Lu2C3N6 in R-3c was studied in DFT (PBEsol), where its V/N equals 15.1 Å³ per atom. Experimentally, it has a volume of 15.13 Å³/atom (293 K, diffraction).
triclinic CuAgAl2Se2Te2 in #1 was studied in DFT (PBEsol), where its calculated direct gap Eg,dir equals 0.930 eV.